With DFT (LDA), we obtain for ScBN2 [Cm] an atomic volume of 12.4 Å³ per atom.
With DFT-PBEsol, we obtain for HgZn3Se2Te2 [Pmm2] (+0.5% uniaxial strain along [100]) an atomic volume of 26.7 Å³ per atom.
With vdW-DF, we obtain for HfTaC2 [P2/m] an atomic volume of 12.1 Å³ per atom.
Calculations on In3AlN4 [Pc] with DFT-r2SCAN yield an atomic volume of 14.1 Å³ per atom.
Calculations on BiAlO3 [I4/mcm] with DFT-PBE yield an atomic volume of 11.0 Å³ per atom.
With DFT (LDA), we obtain for Nb2WMoS8 [Cm] (uniaxially strained by -3% along [001]) an atomic volume of 17.2 Å³ per atom.
With DFT-r2SCAN, we obtain for MgZnSSe [P3m1] an atomic volume of 22.7 Å³ per atom.
With DFT-PBE, we obtain for TiMo2 [Fmmm] (-1% uniaxial strain along [010]) an atomic volume of 15.9 Å³ per atom.
With MACE-MPA-0 (machine-learned potential), we obtain for AgCu3Au2Sn2 [Amm2] an atomic volume of 17.3 Å³ per atom.
With PET-OMAD-S (machine-learned potential), we obtain for C40 TaSi2 an atomic volume of 14.3 Å³ per atom. As measured, it has a volume of 14.47 Å³/atom (diffraction).
Calculations on SrAu2O4 [I4_1/a] with DFT-PBEsol yield an atomic volume of 13.8 Å³ per atom. Experiment gives it a volume of 13.88 Å³/atom (diffraction).
With DFT-PBEsol, we obtain for RuAl2 [I4/mmm] (P = 12 GPa) an atomic volume of 13.0 Å³ per atom.